At the DFT (r2SCAN) level, orthorhombic Co8H3 [Pbam] shows a max. atomic moment of 1.85 Bohr magnetons, a saturation magnetic polarisation Js of 1.73 T, a Fermi-level spin polarization magnitude of 70 % and a magnetic energy difference ΔE = E_other − EFM (lowest-energy other order) of 131 meV per magnetic atom.
At the hybrid DFT (HSE06) level, KBe2H5 [P6mm] shows a computed minimum direct band gap of 4.63 eV, a D_calc of 1.19 g/cc and a signed distance to the hull of all other phases (positive above) of 20 meV atom⁻¹.
At the DFT-PBE level, rhombohedral CsK2Ag3Bi2 [R-3m] shows a computed band gap of 1.1 eV.
In the lab, LaOCl (P4/nmm) shows a formation enthalpy of -243.9 kcal/mol (298 K). According to vdW-DF3-opt2, tetragonal LaOCl [P4/nmm] has a formation energy from the elements of -3.4 eV per atom.
At the r2SCAN+rVV10 level, orthorhombic CuZn(OH)2F2 [Fdd2] shows a max. atomic moment of 0.68 Bohr magnetons, a saturation magnetic polarisation Js of 0.00 T and a magnetic energy difference ΔE = E_other − EFM (lowest-energy other order) of -22 meV per magnetic atom.
According to r2SCAN+rVV10, hexagonal TlCl3 (thallium trichloride) [P63/m] has a net spin moment of 0.0 μB per atom.
In experiments on Sb2SeS2 (alloy, Pnma), the band gap is 1.42 eV (film, optical transmission). According to hybrid DFT (HSE06), monoclinic Sb2SeS2 [Cm] has a computed minimum direct band gap of 1.56 eV.
According to r2SCAN+U, monoclinic Li2FeF4 [C2] has an average volume per atom of 11 A^3/atom.
At the DFT (r2SCAN) level, tetragonal SrCoCuP2 [P4/nmm] shows a shear modulus of 43 GPa and a Young's modulus (Y) of 109 GPa.
At the DFT (r2SCAN) level, tetragonal BaTiN2 [P4/nmm] shows a D_calc of 5.55 g/cc, a signed distance to the hull of all other phases (positive above) of -128 meV atom⁻¹ and an E_coh per atom of 5.60 eV per atom.
At the DFT-PBE level, hexagonal BaUHg6 [P-6m2] shows a formation energy from the elements of -0.1 eV per atom.
At the DFT (r2SCAN) level, monoclinic LiLu2NbO6 [P21/c] shows a net spin moment of 0.0 μB per atom.
At the r2SCAN+rVV10 level, CsMn2Zn2Sb3 [P63/mmc] shows an average volume per atom of 28 A^3/atom.
According to r2SCAN+D4, monoclinic YMoN2I2 [P21/m] has a D_calc of 5.16 g/cc and a signed distance to the hull of all other phases (positive above) of 168 meV atom⁻¹.
According to PBEsol+DMFT at 600 K with a fixed double counting, BaNi12B6 [R-3m] has a magnetic-ion PDOS normalized to the total DOS at the poorer DMFT gap edge (0 when the gap is absent or determined by a wide band) of 0.0 %.
At the DFT-PBE level, cubic OsSn2 [Fm-3m] shows an average volume per atom of 22 A^3/atom.
Experimentally, Al (Fm-3m) has a density of 2.7 g/cm³ (cast) and a cohesive energy of 326 kJ/mol (heat of sublimation). According to DFT-PBE, fcc aluminum has a D_calc of 2.72 g/cc, a signed distance to the hull of all other phases (positive above) of 1 meV atom⁻¹, an E_coh per atom of 3.43 eV per atom and a DOS(EF) of 0.40 per eV per atom.
At the DFT-PBE level, BaMn2S2 [I4/mmm] shows a formation energy from the elements of -0.9 eV per atom.
According to r2SCAN+rVV10, orthorhombic Cd3MnTe4 [Pmm2] has a computed minimum direct band gap of 1.58 eV.
At the DFT (r2SCAN) level, cubic Cs2HgTe [Fm-3m] shows a D_calc of 5.42 g/cc, a signed distance to the hull of all other phases (positive above) of 5 meV atom⁻¹ and an E_coh per atom of 1.95 eV per atom.
According to DFT-PBEsol, D019 Co3Pt [P63/mmc] has a net spin moment of 1.4 μB per atom.
According to DFT (r2SCAN), orthorhombic Re2FeB2 [Immm] (no spin) has an average volume per atom of 10 A^3/atom.
According to DFT (r2SCAN), Na2Hg3F12 [C2/m] has a formation energy from the elements of -1.6 eV per atom.
Experimentally, ZrI3 (P63/mcm) has a volume of 37.78 Å³/atom (diffraction). At the r2SCAN+D4 level, monoclinic ZrI3 (zirconium triiodide) [C2/m] shows an average volume per atom of 39 A^3/atom.
At the DFT (r2SCAN) level, Ti3Fe2NiGe3 [Amm2] shows an average volume per atom of 14 A^3/atom.
At the DFT-PBE level, triclinic Li11Mn2O7 [P1] shows a D_calc of 2.51 g/cc, a signed distance to the hull of all other phases (positive above) of 126 meV atom⁻¹ and an E_coh per atom of 4.00 eV per atom.
In the lab, Zr3Au (Pm-3n) shows a volume of 20.64 Å³/atom (diffraction). At the DFT-PBEsol level, A15 Zr3Au shows an average volume per atom of 20 A^3/atom.
According to DFT (r2SCAN), HgPt3S4 [P2/m] has a computed band gap of 0.5 eV.
At the r2SCAN0 level, rhombohedral CaSiF6 (calcium silicofluoride) [R-3] shows an average volume per atom of 13 A^3/atom.
At the PBEsol, harmonic level, K2BaSiO4 [I4/mcm] (element: Si) shows a single-axis r.m.s. vibration amplitude of silicon at 298 K calculated with the PBEsol functional of 0.079 Å.
At the r2SCAN+D4 level, orthorhombic BOF (boron oxyfluoride) [Pmn21] shows a computed minimum vertical gap of the isolated monolayer minus its band gap of 0.00 eV, a monolayer ionization potential of 10.78 eV, a vacuum-level shift from one side of a freestanding layer to the other of 0.00 eV, a computed band gap shift of the free-standing single layer relative to the bulk of 0.09 eV and an areal magnetization of an isolated monolayer of 0 μB per nm².
At the DFT (r2SCAN) level, Ba(BF4)2 [Fm-3m] shows a D_calc of 2.48 g/cc.